DFT results

Task: estimate the r²SCAN result for Sn2MgPb2S5 [R-3m] (in the unit cell of Pb2CdSn2S5).
Answer: mean distance to the nearest neighbour 2.874 Å and mean distance from the Mg site to its 6 nearest neighbours 2.742 Å

Q: What does vdW-DF3-opt1 give for VB3 [R-3m]?
A: The formation energy is -0.41 eV/atom.

Task: estimate the HISS result for RbCsHOCl [P1].
Answer: computed smallest direct gap 5.621 eV

Q: What does vdW-DF3-opt2 give for Ga3Hf4Si5 [Cm]?
A: The volume is 16.7 Å³/atom.

Task: estimate the vdW-DF2 result for AgInS2 [R-3m].
Answer: volume 23.1 Å³/atom
When it is measured, the volume is 19.76 Å³/atom (diffraction).

Task: estimate the LDA result for Ga2La3 [I4/mmm].
Answer: volume 26.9 Å³/atom

Q: What does r2SCAN+D3(BJ)-ATM give for Ga5Y3O4 [C2]?
A: The formation energy is -1.71 eV/atom.

Task: estimate the r2SCAN+SOC result for In3Pd2 [P-3m1] (uniaxially strained by -2.4% along [0001]).
Answer: volume 19.8 Å³/atom

Task: estimate the rMS-RPBEl result for RuNiSrGe2 [I-4m2].
Answer: density of states within about 0.2 eV of the Fermi level 0.331 states/eV per atom

Task: estimate the HSE06 result for La5Te [P4/mmm] (remark: doubtful: it includes the strain energy of another functional's geometry).
Answer: formation energy -0.51 eV/atom

Q: What does PBEsol give for Cu2GeSSe2 [Cmc21] ((010) plane strained biaxially by +2.4%, remaining dimensions unchanged) (remark: doubtful: the gap is so narrow that the bands may be crossed or inverted)?
A: The computed band gap is 0.03 eV.

Q: What does PET-MAD-S 1.6 (machine-learned potential) give for Li2Cs2SSe [P4mm]?
A: The lowest optical phonon at the zone centre (negative if imaginary) is 59.10 cm⁻¹.

Q: What does PET-OMAD-S (machine-learned potential) give for NaRb2P [P63/mmc] (-0.75% isotropic strain within the (0001) plane)?
A: The volume is 32.9 Å³/atom.

Task: estimate the r2SCANh result for Cu2CdGeSe3Te [Cm] (+1% uniaxial strain along [010], other dimensions held).
Answer: computed smallest direct gap 0.657 eV

Q: What does MACE-MPA-0 (machine-learned potential) give for BaAg2SnS4 [I222] (-3.6% uniaxial strain along [010], other dimensions held) (remark: without LO-TO splitting)?
A: The highest zone-center phonon is 330 cm-1.

Task: estimate the HSE06 result for SnZrCa2N4 [P2/m] (at 4 gigapascals).
Answer: lattice constant a 5.683 Å, lattice constant b 3.262 Å, lattice constant c 5.878 Å, density 5.602 g/cm³, mean distance to the nearest neighbour 2.275 Å and shortest distance from Ca to its first shell of neighbours 2.428 Å

Task: estimate the HISS result for GeSi2C2Sn [I-4m2] (remark: doubtful).
Answer: computed band gap 0.33 eV

Task: estimate the PET-OMat-S (machine-learned potential) result for CdBeGe2As4 [I-4].
Answer: volume 23.2 Å³/atom

Q: What does PBEsol give for Zn2Si [P-3m1] (remark: doubtful)?
A: The resistivity times mean free path, ρλ (along c) is 5.583 10⁻¹⁶ Ω m².

Q: What does r²SCAN give for KHS [Cmcm]?
A: The volume is 22.7 Å³/atom.

Q: What does HSE06 give for SnPd2La2As [P-6m2]?
A: The density of states within about 0.2 eV of the Fermi level is 0.412 states/eV per atom.

Task: estimate the PBEsol result for Zn2PbSeS3 [Cm].
Answer: lowest optical phonon at the zone centre (negative if imaginary) 70.35 cm⁻¹

Task: estimate the HSE06 result for tetragonal zircon VBiO4 [I41/amd] (remark: without LO-TO splitting).
Answer: highest zone-center phonon 904 cm-1
In the lab, it shows a highest zone-centre phonon of 858 cm⁻¹ (Raman).

Q: What does LDA give for ZnGe [C2/m]?
A: The volume is 18.6 Å³/atom.